DFT results

- Al4P3As in #160: PET-MAD-S 1.6 (machine-learned potential) lowest zone-centre optic mode frequency (negative when imaginary) 71.45 cm-1
- pretulite (ScPO4), (001) biaxial strain, ε = -0.5%: PBEsol average volume per atom 10 A^3/atom; vs expt.: unstrained ScPO4 (I41/amd): volume 10.50 Å³/atom (diffraction)
- rock-salt NaCl in #225: LDA static k value 5; vs expt.: static permittivity 5.9
- Mg in Fm-3m: TPSS density of states within about 0.2 eV of the Fermi energy 0.470 states/eV per atom
- HfTa2W2C5 in #44: PBEsol density of states within about 0.2 eV of the Fermi energy 0.394 states/eV per atom
- Hf2Zr2Se3S5, 2D form, -1.5% in-plane biaxial strain: PET-OMAD-S (machine-learned potential) E_strain 4.402 meV atom⁻¹, mean normal membrane stress (tension positive) -1.253 N/m
- AgCrSeTe in R3m, +1.5% biaxial strain in the (0001) plane: LDA magnetic moment per atom 0.8 Bohr magnetons per atom
- BaSrHf2O6 in #123, at p = 5 GPa: GW (G₀W₀@PBEsol) computed energy band gap 5.3 eV
- KAgO in #216: PBE average volume per atom 19 A^3/atom; vs expt.: KAgO (I-4m2): volume 22.20 Å³/atom (diffraction)
- CdZn2S3 in P3m1, +3% uniaxial strain along [11-20]: PBEsol computed lowest direct bandgap 1.183 eV
- Sc3AlN4 in Pmmm, +1.5% biaxial strain in the (100) plane: r2SCAN computed lowest direct bandgap 0.702 eV
- triclinic CuWO4: TPSS magnetic moment per atom 0.2 Bohr magnetons per atom
- MnFeCo in #107: MEAM (force field) lowest zone-centre optic mode frequency (negative when imaginary) 141.7 cm-1
- Al4PAs2Sb in #25, uniaxial strain ε = -1% along [001]: PBEsol longest Al–neighbour distance in the first coordination sphere 2.608 Å, average strain perpendicular to the loading direction 0.339 %
- Co4GeSi3 in #4, uniaxial strain ε = +1.2% along [010]: PBEsol density of states within about 0.4 eV of the Fermi energy 0.585 states/eV per atom, E_strain 1.041 meV atom⁻¹, uniaxial stress (+ tensile, − compressive) 2.497 GPa
- Sc2SeTe2, 2D form: PBEsol lowest zone-centre optic mode frequency (negative when imaginary) 51.43 cm-1